Calculated properties

Q: What does DFT-r2SCAN give for Hf2Ga3 [Fdd2]?
A: The colour parameter L* is 77, the a* coordinate in CIELAB color space is 0.00, the CIELAB b* (+ yellow, − blue) is 3 and the colour coordinate C* (CIELAB) is 3.

Task: estimate the r2SCAN+rVV10 result for C4H4BrN2O3Rb [P2_1/c].
Answer: elastic modulus c44 7.0 GPa, elastic modulus c55 7.6 GPa, elastic modulus c66 14.7 GPa, elastic modulus c15 -5.3 GPa, elastic modulus c25 -1.9 GPa and elastic modulus c35 0.3 GPa

Experimentally, SrY2Si3O10 (P-1) has a volume of 12.83 Å³/atom (diffraction).
Task: estimate the DFT-r2SCAN result for SrY2Si3O10 [P2_1/m].
Answer: atomic volume 13.2 Å^3/atom

Q: What does DFT-r2SCAN give for Sr3Cu3Ga [C2/m]?
A: The atomic volume is 26.4 Å^3/atom.